First-principles data

RuPt [P-6m2, No. 187], neutral platinum vacancy (VPt), simulation box of 36 atoms by r²SCAN -> N(E) within ~0.4 eV of EF 1.338 states/eV per atom
NbMoN₂ [P-6m2, No. 187], neutral nitrogen vacancy (VN), simulation box of 48 atoms by r2SCAN+D3(BJ) -> N(E) within ~0.4 eV of EF 0.412 states/eV per atom
Al4B4N7As [Pm], C substituting for N (site 2 of 7), 14.3% C by optB88-vdW -> N(E) within ~0.4 eV of EF 0.031 states/eV per atom
LiInTe2 [P4/mmm], neutral Te vacancy (next to 4 In and 2 Li), 32-atom cell by PBEsol (remark: doubtful) -> N(E) within ~0.4 eV of EF 0.397 states/eV per atom
Ag by r²SCAN -> N(E) within ~0.4 eV of EF 0.272 states/eV per atom, isotropic shear modulus μ (Hill approximation) 30.27 GPa, VRH Young's modulus 82.76 GPa, elastic tensor component C11 125.5 GPa, elastic tensor component C12 92.99 GPa, elastic tensor component C44 45.80 GPa [experiment: shear modulus 30.3 GPa (293 K, isotropic aggregate), Young's modulus 76 GPa (fcc, 293 K), C11 124 GPa (single crystal, 300 K), C12 93.67 GPa (300 K, adiabatic), C44 44 GPa (fcc, single crystal)]
VN [P6₃/mmc, No. 194], sulfur replacing nitrogen (S(N)), S doping level: 5.56% by PBEsol -> N(E) within ~0.4 eV of EF 0.471 states/eV per atom
ZrScHg₆ [P-6m2, No. 187] by LDA -> N(E) within ~0.4 eV of EF 0.548 states/eV per atom
HfTa2C3 [C2/m], Nb substituting for Ta, 1 in 10 by r2SCAN+SOC -> N(E) within ~0.4 eV of EF 0.263 states/eV per atom
Pt₃NiAl₄ [R3, No. 146], zinc replacing nickel (ZnNi), 1 out of 4 by revPBE -> N(E) within ~0.4 eV of EF 0.151 states/eV per atom
ZrTaC2 [P4/mmm], neutral Ta-on-Zr antisite, 32-atom cell by PBEsol -> N(E) within ~0.4 eV of EF 0.267 states/eV per atom
GeSi14C [P3m1] by PBE -> N(E) within ~0.4 eV of EF 0.057 states/eV per atom
PdRu [C2/m] by r2SCAN+rVV10 -> N(E) within ~0.4 eV of EF 1.277 states/eV per atom
Si₄Ge₃C [P-43m, No. 215], neutral carbon self-interstitial (Cᵢ), simulation box of 32 atoms by PBEsol -> N(E) within ~0.4 eV of EF 0.208 states/eV per atom
Th₂Ga [I4/mcm, No. 140], zinc replacing gallium (ZnGa), 1 out of 8 by r²SCAN -> N(E) within ~0.4 eV of EF 0.979 states/eV per atom
La₃In₈Pb [Pmmm, No. 47] by PBE (remark: doubtful) -> N(E) within ~0.4 eV of EF 0.445 states/eV per atom
WReMoS₆, free-standing 2D crystal by r²SCAN (remark: doubtful) -> N(E) within ~0.4 eV of EF 0.461 states/eV per atom
beta′-AgZn [Pm-3m, No. 221] by AM05 -> N(E) within ~0.4 eV of EF 0.227 states/eV per atom
CdAl4 [R-3m] by PBEsol (remark: doubtful) -> N(E) within ~0.4 eV of EF 0.373 states/eV per atom
TaN [P-6m2, No. 187], -2.4% biaxial strain in the (0001) plane by revPBE -> N(E) within ~0.4 eV of EF 0.047 states/eV per atom
Si2CGe [P63mc], N substituting for C, 1 in 8 by PBE -> N(E) within ~0.4 eV of EF 0.218 states/eV per atom
ZrSnS2Se2, sheet by PBE -> N(E) within ~0.4 eV of EF 0.145 states/eV per atom
B2 CoFe [Pm-3m] by PBE (remark: doubtful) -> N(E) within ~0.4 eV of EF 0.705 states/eV per atom, spin polarization ratio near the Fermi energy -57.53 %
TiCoNi₂Si₂ [Pmc2₁, No. 26], neutral cobalt vacancy (VCo), simulation box of 24 atoms by LDA -> N(E) within ~0.4 eV of EF 0.758 states/eV per atom
NbMoS₄ [P-6m2, No. 187], neutral hydrogen interstitial (Hᵢ), simulation box of 24 atoms by PBE+D3(BJ) -> N(E) within ~0.4 eV of EF 0.267 states/eV per atom
Co2RuAl3 [P-3m1] by PBEsol -> N(E) within ~0.4 eV of EF 0.362 states/eV per atom, unscreened plasma energy averaged over polarisation directions 4.883 eV, Drude plasma frequency for light polarized in the basal plane 5.039 eV, ħω_p,c 4.555 eV, product of resistivity and electron mean free path, averaged over directions 13.43 10⁻¹⁶ Ω m², ρλ perpendicular to the c-axis 12.76 10⁻¹⁶ Ω m²
Si₃C [C2/m, No. 12], boron replacing carbon (BC), B doping level: 12.5% by rSCAN -> N(E) within ~0.4 eV of EF 0.074 states/eV per atom
Hf₂Zr₂CN₃ [R-3m, No. 166] by optB88-vdW -> N(E) within ~0.4 eV of EF 0.256 states/eV per atom
TiVMo₂S₈ [P-1, No. 2] by vdW-DF -> N(E) within ~0.4 eV of EF 0.637 states/eV per atom, spin polarization ratio near the Fermi energy 7.32 %, largest single-site spin moment (m_max) 1.021 μ_B
CaHgAs [P-62m] by PBE+D3(BJ) -> N(E) within ~0.4 eV of EF 0.380 states/eV per atom
NiP [Pbca, No. 61] by PBEsol -> N(E) within ~0.4 eV of EF 0.373 states/eV per atom
TiOsP [P-62m, No. 189], niobium replacing titanium (NbTi), Nb doping level: 16.7% by PBE -> N(E) within ~0.4 eV of EF 0.582 states/eV per atom
zinc-blende Sn₀.₅Ge₀.₅ by LDA -> N(E) within ~0.4 eV of EF 0.069 states/eV per atom